r2SCAN meta-GGA predicts that Na₂Ca₃PuS₆ (C2/m) has a sizes of spin moments (with spin-orbit coupling, Pu) of 3.80 μB and a net spin moment (with spin-orbit coupling) of 3.85 μB per formula unit.
r2SCAN meta-GGA gives CsBe₂P₃O₁₀ (C2/c) an energy above hull of 0.0 meV/atom, a cohesive energy of 5.56 eV/atom and a density of 3.03 g/cm³.
r2SCAN meta-GGA predicts that TiCuGeSi (P4/nmm) has an electrons per atom (filled shells, Ge 4p) of 3.1, a band centre from the Fermi level (filled shells, Ge 4p) of -3.42 eV, an electrons per atom (filled shells, Si 3p) of 2.8 and a band centre from the Fermi level (filled shells, Si 3p) of -3.91 eV.
r²SCAN+rVV10 shifted to the HSE06 gap predicts that C18H14O4S3 (P21) has a refractive index at long wavelengths of 1.84, an electronic permittivity of 3.40, a refractive index at 589 nm of 1.91, a birefringence at long wavelengths of 0.087, a birefringence at 589 nm of 0.104 and a Abbe number of 18.
r2SCAN meta-GGA gives HfTaCAs (P-3m1) a resistivity times mean free path along worst axis of 35.4 ×10⁻¹⁶ Ω m².
r2SCAN meta-GGA predicts that Mn₂CoSb (Imm2) has a mean Bader charge (Mn) of 0.43 e, a mean Bader charge (Co) of -0.21 e and a mean Bader charge (Sb) of -0.65 e.
r²SCAN+rVV10 predicts that HfSe₃ (Cmcm) has a hole mass (along a) of 0.43 m_e, a hole mass (along c) of 0.52 m_e and a hole mass (along b) of 1.6 m_e. In experiments on HfSe3 (P21/m), the hole mass is 0.27 m_e (along b, nano-ARPES) and the hole mass is 1.17 m_e (along a, nano-ARPES).
r2SCAN meta-GGA gives HfCoB₃ (Cmcm) an elastic constant (C11) of 470 GPa, an elastic constant (C12) of 147 GPa, an elastic constant (C13) of 128 GPa, an elastic constant (C22) of 604 GPa, an elastic constant (C23) of 111 GPa and an elastic constant (C33) of 575 GPa.
r2SCAN meta-GGA predicts that Sc₅HfIn₄ (P4/mmm) has a nearest neighbours (Sc–In) of 3.12 Å, a nearest neighbours (Hf–Hf) of 3.18 Å and a nearest neighbours (Sc–Sc) of 3.18 Å.
r²SCAN+U predicts that CeCrF₅ (C2/c) has a hole mass (along c) of 8.1 m_e and a hole mass (along b) of 18 m_e.
r2SCAN meta-GGA gives Hf4C2AsP (P-6m2) a nearest neighbours (Hf–C) of 2.33 Å, a nearest neighbours (Hf–P) of 2.64 Å and a nearest neighbours (Hf–As) of 2.71 Å.
r²SCAN+U predicts that RbUWO6 (Imma) has a mean Bader basin volume (Rb) of 31.5 Å³, a mean Bader basin volume (U) of 15.5 Å³, a mean Bader basin volume (W) of 8.5 Å³ and a mean Bader basin volume (O) of 16.4 Å³.
r2SCAN meta-GGA predicts that Nb2VW8 (C2/m) has a nearest neighbours (V–W) of 2.69 Å, a nearest neighbours (W–W) of 2.70 Å and a nearest neighbours (Nb–W) of 2.75 Å.
r²SCAN+rVV10 shifted to the HSE06 gap gives C8H14N4OS (P-1) an onset of direct absorption at 1 per μm of 4.06 eV, a calculated onset above band gap of 0.04 eV, an onset of direct absorption at 10 per μm of 4.23 eV, a direct absorption at 589 nm of 0.00 per μm and an efficiency of an ideal solar cell 0.5 μm thick by direct absorption of 0.0 %.
r2SCAN meta-GGA predicts that ScPtSi₂ (Cmcm) has a states at the Fermi level of 0.35 per eV per atom.
r²SCAN+U gives Ra₂ScWO₆ (R-3m) an energy above hull of 0.0 meV/atom and a density of 9.02 g/cm³.
r²SCAN+U+rVV10 shifted to the HSE06 gap gives Mo3SCl7 (P3m1) a refractive index at 589 nm (across c) of 2.33 and a refractive index at 589 nm (along c) of 2.17.
r2SCAN meta-GGA predicts that Ba3Sn2Ge4 (C2/m) has a field gradient Vzz (Sn) of -13.0 ×10²¹ V/m² and a field gradient's asymmetry (Sn) of 0.20.
r²SCAN+rVV10 gives K₃USn₂Te₆ (C2/m) a net magnetic moment of 0.0 μB per atom.
r²SCAN+rVV10 gives SrBiSe₂F (P4/nmm) a distance to the next valence band of 0.00 eV.
r2SCAN meta-GGA gives Nb₈O₃(PO₄)(P₂O₇)₇ (P1) an electrons per atom (filled shells, Nb 4d) of 2.6, a band centre from the valence band top (filled shells, Nb 4d) of -6.52 eV, an electrons per atom (filled shells, P 3p) of 1.0, a band centre from the valence band top (filled shells, P 3p) of -8.34 eV, an electrons per atom (filled shells, O 2p) of 4.8 and a band centre from the valence band top (filled shells, O 2p) of -6.01 eV.
r2SCAN meta-GGA gives Ba2AgSn (Fm-3m) (remark: metallic, and in good metals electrons carry most of the heat) a bulk over shear modulus of 2.92, a longitudinal sound speed of 2.69 km/s, a transverse sound speed of 1.30 km/s, a mean sound speed of 1.46 km/s, a Debye temperature of 131 K and a minimum lattice thermal conductivity of 0.27 W/(m K).
r2SCAN meta-GGA predicts that InSnO₂ (R-3m) has a reflectance (450 nm) of 45 %, a reflectance (550 nm) of 62 %, a reflectance (633 nm) of 66 % and a reflectance (650 nm) of 66 %.
r2SCAN meta-GGA predicts that Ti₆Pd₅Pt (Immm) has a sizes of spin moments (with spin-orbit coupling, Ti) of 0.63 μB.
r2SCAN meta-GGA gives Sc₄AuGaC₂ (P-6m2) a net spin moment (with spin-orbit coupling) of 0.23 μB per formula unit.
r2SCAN meta-GGA gives BaMg₅Sn₂ (Immm) a calculated band gap of 0.0 eV.
r2SCAN meta-GGA gives NaTl (P6₃/mmc) a formation energy of -0.1 eV per atom. In experiments on NaTl (Fd-3m), the formation enthalpy is -37.65 kJ/mol (quoted from Kubaschewski).
r2SCAN meta-GGA gives Nb₂MoB₆ (P6/mmm) a states at the Fermi level per eV per atom of its element (Nb 4d) of 0.60, a states at the Fermi level per eV per atom of its element (Mo 4d) of 1.02 and a states at the Fermi level per eV per atom of its element (B 2p) of 0.10.
r2SCAN meta-GGA gives MoPt12In3 (P4/mmm) a sizes of spin moments (with spin-orbit coupling, Mo) of 0.58 μB and a net spin moment (with spin-orbit coupling) of 0.59 μB per formula unit.
r2SCAN meta-GGA predicts that Cu₂Zn₇Ga₂ (C2/m) has a permittivity at 633 nm (ε1) of -25 and a permittivity at 633 nm (ε2) of 34.
r²SCAN+rVV10 gives BiTaF₈ (P2₁/m) an energy above hull of 10 meV/atom, a cohesive energy of 4.95 eV/atom, a density of 6.18 g/cm³ and a formation energy with spin-orbit coupling of -3.090 eV/atom.
r2SCAN meta-GGA gives ZrTa (P4/nmm) a formation energy of 0.1 eV per atom.